Al1 Sb1, (110)-plane biaxial strain: +0.8% by PET-OMat-S (machine-learned potential) → mean lattice thermal conductivity at 300 K 38.75 W/(m K), mean lattice thermal conductivity at 300 K with a single isotope of each element 40.05 W/(m K) [observed: unstrained Al1 Sb1 (F-43m): thermal conductivity = 0.57 W/(cm K), or 57 W/(m K) (300 K, lattice part)]
Ag5 Sc1 (No. 123) by PBEsol → density of states within about 0.2 eV of the Fermi level 0.427 states/eV per atom, elastic constant C11 106.7 GPa, elastic constant C12 115.4 GPa, elastic constant C13 98.75 GPa, elastic constant C33 129.9 GPa, elastic constant C44 50.94 GPa
N3 Sc1 Ti2 (No. 164) by PET-MAD-S 1.6 (machine-learned potential) → energy of formation -2.09 eV per atom
Rb2AuCl (R3m) by r2SCAN (remark: without LO-TO splitting) → top optical phonon 124 cm⁻¹
BaAl2SiSe6 (P1), +2.4% biaxial strain in the (010) plane by evGW0@PBEsol → calculated smallest direct gap 3.869 eV
Ba1 Ca1 Pt1 Sr2 (No. 123) by PBEsol (remark: without LO-TO splitting) → top optical phonon 188 cm⁻¹
C4 Ge1 Hf1 Ti2 (No. 156), with the lattice vectors of HfTi₂SiC₄ by HISS+SOC → calculated band gap 1.65 eV
Pd6 Ta1 W1 (No. 65) by r2SCAN → mean distance from W to its 12 nearest neighbours 2.762 Å
Pb6SSe5 (C2/m), +0.5% biaxial strain in the (100) plane by HISS → calculated band gap 0.85 eV
Cd4 S2 Se1 Te1 (No. 38) by r2SCAN → mean electron mass 0.11 electron masses
Ru1 Zr2 (No. 139) by PET-OMAD-S (machine-learned potential) → bulk modulus 131 GPa
Fe1 O3 Ti1 (No. 38) by PBEsol (remark: without LO-TO splitting) → top optical phonon 643 cm⁻¹ [observed: Fe1 O3 Ti1 (ilmenite, R-3): highest zone-centre phonon = 681.7 cm⁻¹ (300 K, Raman spectroscopy)]